1. ordered Hf$_{0.5}$Ti$_{0.5}$C (1 1 0) (#123), 8.9 Å film: LDA calculated E$_g$ 0.00 eV
2. Zr$_2$TiSnN$_4$Cl$_4$ (#42): HSE06 calculated E$_g$ 2.36 eV
3. ordered SnS$_{1.75}$Se$_{0.25}$ (#8): HSE06@PBE calculated E$_g$ 1.77 eV
4. AlAs: HSE06 calculated E$_g$ 2.18 eV; vs experiment: band gap 2.16 eV (298 K)
5. HfSnS$_4$ (#12), atomically thin sheet, 3 layers: PW91 calculated E$_g$ 0.19 eV
6. Fe$_3$Al (#225): r²SCAN calculated E$_g$ 0.00 eV; vs experiment: band gap 0 eV (metallic, no gap)
7. Fe$_3$Co$_2$Pt (#123): LDA calculated E$_g$ 0.00 eV
8. HfGeO$_4$ (#65): HSE06@PBE calculated E$_g$ 3.19 eV
9. β-Ge3N4 (P63/m), (0001) surface, 6.2 Å film: HSE06@PBE calculated E$_g$ 2.41 eV
10. W$_2$SSe$_2$Te (#8): HSE06@PBE calculated E$_g$ 1.25 eV
11. ZrTiTe3Se, sheet: LDA calculated E$_g$ 0.00 eV
12. TiSiO4 (Cmmm), (010) surface, 6.4 Å film: PBE calculated E$_g$ 1.50 eV
13. Li$_4$ZnCdCl$_8$ (#216): PBEsol calculated E$_g$ 3.88 eV
14. BaAgAs (#194): WC (remark: doubtful: the gap is so narrow that the bands may be crossed or inverted) calculated E$_g$ 0.03 eV
15. ZnSiS$_3$ (#160): PBE+D3(BJ) calculated E$_g$ 0.00 eV
16. CoCl$_2$ (#164), atomically thin sheet, 2 layers: LDA calculated E$_g$ 0.00 eV; vs experiment: CoCl2 (R-3m): band gap 3.9 eV (film, 1 layer, scanning tunnelling spectroscopy at low temperature)
17. NiBNBi (#129), atomically thin sheet, 1 layer: LDA calculated E$_g$ 0.00 eV
18. Be$_4$Zn$_6$Se$_3$STe$_6$ (#6): PBE calculated E$_g$ 0.76 eV
19. HfZrO4 (Cmmm), (010) surface, 13.8 Å film: revPBE calculated E$_g$ 3.50 eV
20. Nb$_2$WVO$_8$ (#35): r²SCAN (remark: not the ground state) calculated E$_g$ 0.00 eV
21. B1 CsI: r²SCAN+D4 calculated E$_g$ 4.45 eV; vs experiment: CsI (Pm-3m): band gap 6.2 eV
22. SiGe$_2$N$_4$ (#11): SCAN calculated E$_g$ 3.00 eV
23. Al$_4$In$_2$PAs$_5$ (#6): PBEsol calculated E$_g$ 1.13 eV
24. GaN, (10$\bar{1}$0)-oriented film, about 8 Å thick, with Al for the outermost Ga: PBE0@PBE calculated E$_g$ 3.74 eV